DFT results

Within r2SCAN+D3(BJ), rhombohedral Bi (R-3m) is found to have a density of states within about 0.4 eV of the Fermi level of 0.145 states/eV per atom.
Within PBEsol, AlYS₃ (R-3c, rhombohedral) (at 2.5 GPa) is found to have an enthalpy relative to the Pm-3m structure of -341.9 meV/atom.
In experiments on Bi2Te3 (R-3m), the smallest direct gap is 0.18 eV. Bi₂Te₃ (R-3m, rhombohedral) was studied in HSE06@PBE, where its calculated smallest direct gap equals 0.513 eV.
PbHgSSe (Pmm2) was studied in PBE, where its density of states within about 0.2 eV of the Fermi level equals 0.099 states/eV per atom.
Within PET-MAD-S 1.6 (machine-learned potential), LuYO₃ (P3m1, trigonal) is found to have a volume of 13.1 Å³/atom.
WSiGe₂ (P-4m2, tetragonal) was studied in r2SCAN, where its formation energy equals 0.94 eV/atom.
Within PBEsol, ordered Ga₀.₂₅In₀.₇₅Sb (Amm2, orthorhombic) (+3.6% uniaxial strain along [010]) is found to have a longest distance from Sb to its first shell of neighbours of 2.862 Å and a mean transverse strain of -1.009 %.
A sheet of SnSSe was studied in r2SCAN (remark: doubtful), where its electron affinity equals 5.74 eV.
In experiments on GaTe0.5Se0.5 (alloy, monoclinic, C2/m), the band gap is 1.8 eV (nanostructure, photoluminescence). Within HSE06@PBE, Ga2TeSe (P3m1) is found to have a calculated band gap of 1.03 eV.
Within PBE, Re (P63/mmc) (+1% uniaxial strain along [0001]) is found to have a lowest optical phonon at the zone centre (negative if imaginary) of 83.41 cm⁻¹.
SbBN2 (Cmm2) was studied in SCAN, where its density of states within about 0.2 eV of the Fermi level equals 0.346 states/eV per atom and its mean Fermi velocity equals 4.722 10⁵ m/s.
Within r2SCAN+D3(BJ), LiAuSb (F-43m) is found to have a volume of 21.1 Å³/atom.